Calculated properties

## K2PtH4 (P42/mnm)
DFT-HSE06 results
volume: 19 Å³/atom

## cesium potassium tin fluoride CsKSnF6 (P3m1, No. 156)
TPSS results
volume: 19 Å³/atom

## Ga2AlInSbAs3 (Pmm2, No. 25)
mBEEF results
volume: 26 Å³/atom

## V3Rh5 intermetallic (Amm2, No. 38)
SevenNet-l3i5 (machine-learned potential) results
volume: 14 Å³/atom

## TiNbSi4 (C2/m)
PET-OMAD-S (machine-learned potential) results
volume: 14 Å³/atom

## uranium rhenium oxide UReO6 (P4/mmm, No. 123)
DFT-PBEsol results
volume: 15 Å³/atom

## HgCu2GeS4 (Fmm2, No. 42)
DFT-HSE06 results
volume: 20 Å³/atom
measured: HgCu2GeS4 (I-42m): volume 19.84 Å³/atom (diffraction)

## Gd2S3-type scandium oxide
r2SCAN+rVV10 results
volume: 10 Å³/atom
measured: Sc2O3 (Ia-3): volume 11.80 Å³/atom (diffraction)